Calculated properties

- KLi2SeCl (No. 107): r2SCAN formation energy -1.68 eV per atom
- CMn2 (No. 164), in the CV2 lattice: HSE06 calculated band gap Eg 0.00 eV
- Cs2TeCl2Br4 (No. 139): PBEsol lowest optical-branch frequency at the BZ center (negative for an imaginary mode) 21.36 cm-1, average high-frequency dielectric constant 3.929, n∞ (orientational average) 1.982, refractive index difference ne − no -0.126
- Ga3AlSeTe5 (No. 8): PET-OMat-S (machine-learned potential) cell volume per atom 32.3 Å3/atom
- BaSr2La4O9 (No. 146): PBEsol Debye temperature ΘD from the average sound velocity 287.8 K
- InAlSb2 (No. 156), biaxially strained by +4.5% in the (11-20) plane: SCAN ΔE vs. the undeformed cell 37.60 meV per atom, mean in-plane normal stress in the tension-positive convention 4.013 GPa
- anticotunnite Li2O, -0.5% [010] uniaxial strain: r²SCAN+D4 (remark: without LO-TO splitting) top zone-centre optical mode 694 cm-1 [measured: unstrained Li2O (antifluorite, Fm-3m): highest zone-centre phonon 520 cm⁻¹ (powder, Raman spectroscopy)]
- AgGaI4 (No. 82): PBEsol Debye temperature ΘD from the average sound velocity 99.85 K
- Zr2GaN (No. 166): r2SCAN D(E) averaged from about 0.2 eV below to about 0.2 eV above EF 0.378 states/eV per atom, average vF 4.905 10⁵ m/s, direction-averaged Drude plasma frequency 4.272 eV, intraband plasma frequency ωp (E ∥ ab) 4.357 eV, intraband plasma energy for polarisation parallel to the c axis 4.098 eV, ρ0λ averaged over transport directions 16.53 10⁻¹⁶ Ω m²
- hcp Ga: vdW-DF-cx cell volume per atom 18.9 Å3/atom [measured: Ga (Cmcm): volume 18.68 Å³/atom (257 K, diffraction)]
- K2TlI3 (No. 71): SOGGA cell volume per atom 42.0 Å3/atom
- monoclinic Cu2GeS3, +1.6% axial strain along [001] at fixed cross-section: HISS calculated lowest direct band-gap energy E_dir 1.916 eV, ΔE vs. the undeformed cell 1.999 meV per atom, stress along the uniaxial loading direction (positive for tension) 2.171 GPa [measured: unstrained Cu2GeS3 (Cc): band gap 1.59 eV (exciton photoluminescence)]